Computed values

* BiNbO4 (Cmc21): PBEsol average volume per atom 14 Å³ per atom; vs lab value: BiNbO4 (P-1): volume 13.55 Å³/atom (diffraction)
* InAl5SbAs5 (P3m1), under 1 GPa pressure: PBEsol average volume per atom 24 Å³ per atom
* W2TiTa2C5 (R3m): r2SCAN average volume per atom 11 Å³ per atom
* Na2Se5 (sodium selenide) (C2/m): HSE06 average volume per atom 25 Å³ per atom
* Ir-Ni-Ga compound Ir3NiGa2 (P-3m1): r2SCAN average volume per atom 13 Å³ per atom
* Mo-Rh-Ga compound MoRh2Ga (I4/mmm): r2SCAN average volume per atom 14 Å³ per atom
* TiPt7 (I4/mmm), -0.5% biaxial strain in the (001) plane: BEEF-vdW average volume per atom 16 Å³ per atom
* Cs-Au compound CsAu (Pm-3m), under 8 GPa pressure: WC average volume per atom 28 Å³ per atom; vs lab value: CsAu (Pm-3m) at ambient pressure: volume 38.60 Å³/atom (293 K, diffraction)
* tetragonal SiS2 (I-42d), under 3 GPa pressure: HSE06 average volume per atom 21 Å³ per atom; vs lab value: SiS2 (I-42d) at ambient pressure: volume 21.34 Å³/atom (diffraction)
* ScCdGa (P-6m2): MACE-MPA-0 (machine-learned potential) average volume per atom 20 Å³ per atom
* ordered Ba0.25Sr0.75PtTe (C2/m): PBEsol average volume per atom 26 Å³ per atom
* BaLaNO (Pca21): HSE06 average volume per atom 23 Å³ per atom
* pyrophyllite dehydroxylate (Al2Si4O11): r2SCAN+D3(BJ) average volume per atom 13 Å³ per atom; vs lab value: volume 13.02 Å³/atom (diffraction)
* MnPt2Sb (manganese platinum antimonide) (I4/mmm): LDA average volume per atom 16 Å³ per atom
* PdAl2F5 (palladium aluminum fluoride) (P4/mmm): PBEsol average volume per atom 17 Å³ per atom
* Mg2AuInS4 (magnesium gold indium sulfide) (I-42m), (001) biaxial strain, ε = +2%: r2SCAN average volume per atom 23 Å³ per atom
* Na2PdBr6 (sodium palladium bromide) (R-3): HSE06+D3(BJ) average volume per atom 26 Å³ per atom
* Co-Ni-Cu compound Co2Ni2Cu3 (Imm2), under 8 GPa pressure: PET-OMat-S (machine-learned potential) average volume per atom 11 Å³ per atom
* B2SbAs (Cm), 44% unlike-species pairs, Cm ordering: PBEsol average volume per atom 16 Å³ per atom
* Mg-Ni-Ga compound MgNi2Ga (Fm-3m): PET-OMat-S (machine-learned potential) average volume per atom 13 Å³ per atom
* Sr4SbAsBr2 (I-4m2): SOGGA average volume per atom 33 Å³ per atom
* Ga2AlAsN2 (C222_1): PBEsol average volume per atom 14 Å³ per atom
* In-Bi compound InBi (P4/nmm), -1% uniaxial strain parallel to [110]: r2SCAN average volume per atom 32 Å³ per atom; vs lab value: unstrained InBi (P4/nmm): volume 29.88 Å³/atom (diffraction)
* chalcopyrite MgSiP2 (I-42d): r2SCAN+SOC average volume per atom 21 Å³ per atom; vs lab value: volume 20.65 Å³/atom (diffraction)
* Mo-Mn-Fe-Zn compound MoMnFeZn (F-43m): TM average volume per atom 12 Å³ per atom
* Ag3TlZrS4 (silver thallium zirconium sulfide) (P-43m): HSE06 average volume per atom 28 Å³ per atom
* Co-Pd-Pt compound Co4PdPt (Cm): PBEsol average volume per atom 12 Å³ per atom
* Mo4AlGeC2 (P-6m2), (10-10) biaxial strain, ε = -1.2%: HSE06 average volume per atom 13 Å³ per atom
* Mn3AlB4 (Pmmm), +2% biaxial strain in the (001) plane: r2SCAN+rVV10 (remark: doubtful) average volume per atom 9 Å³ per atom
* Ru-Pt-Al compound Ru2PtAl4 (R-3m): r2SCAN average volume per atom 15 Å³ per atom
* ordered Hg0.5Zn0.5O (R-3m): SevenNet-0 (machine-learned potential) average volume per atom 14 Å³ per atom
* Co-Ag-Ru compound Co4AgRu5 (P4/mmm): PBEsol average volume per atom 12 Å³ per atom